Task: estimate the r2SCAN result for Fe1 Ge4 La2 Rh1 [No. 38] (ε_biax = +1.5% in the (010) plane, all other strains zero).
Answer: energy relative to the unstrained cell 5.821 meV/atom and mean in-plane stress, positive in tension 3.236 GPa

Q: What does HSE06 give for lithium niobite (LiNbO2) (uniaxial strain ε = -1.2% along [11-20])?
A: The calculated band gap is 2.38 eV.

Q: What does r2SCAN give for Ag3 Cs3 P2 [No. 166]?
A: The calculated band gap is 1.77 eV.

Q: What does r2SCAN give for Na2Sc2As2O [I4/mmm] (+3.6% uniaxial strain along [001])?
A: The volume is 20.5 Å³/atom.

Task: estimate the r2SCAN result for Ba1 Pt1 Se6 Te1 [No. 149].
Answer: formation energy -0.48 eV/atom

Q: What does r2SCAN give for Cd1 Hf2 Mo1 [No. 123]?
A: The calculated band gap is 0.00 eV.

Task: estimate the PBEsol result for S1 Zn1 [No. 156] (at 6 GPa).
Answer: volume 18.0 Å³/atom
In experiments on S1 Zn1 (16-layer polytype, P63mc) at ambient pressure, the volume is 19.78 Å³/atom (diffraction).

Task: estimate the PBEsol result for rock-salt SrO [Fm-3m].
Answer: shear modulus (Hill average) 59.48 GPa, Young's modulus (Hill average) 147.3 GPa, elastic constant C11 185.6 GPa, elastic constant C44 53.95 GPa and transverse speed of sound in a polycrystal 3.420 km/s
In experiments on it, the shear modulus is 58.1 GPa (298 K), the Young's modulus is 143 GPa (cubic, 293 K, polycrystal average from single-crystal data), the C11 is 170 GPa (298 K), the C44 is 56 GPa (NaCl type, single crystal, 298 K, adiabatic) and the transverse speed of sound is 3.43 km/s (rock salt, polycrystal).

Q: What does PBEsol give for monoclinic Ba2BiSbO6 (remark: without LO-TO splitting)?
A: The highest zone-center phonon frequency is 663 cm-1.

Task: estimate the PBEsol result for La2 O7 Sn2 [No. 227] (uniaxial strain ε = +3% along [110]).
Answer: energy relative to the unstrained cell 7.764 meV/atom and uniaxial stress, positive in tension 6.035 GPa

Task: estimate the LDA result for C16Co2F24Se8 [P-1].
Answer: largest spin moment on one atom 0.000 μB

Q: What does HSE06 give for infinite-layer SrCuO2 [P4/mmm] (+0.75% uniaxial strain along [001])?
A: The density of states within about 0.2 eV of the Fermi level is 0.139 states/eV per atom, the energy relative to the unstrained cell is 0.402 meV/atom and the uniaxial stress, positive in tension is 1.255 GPa.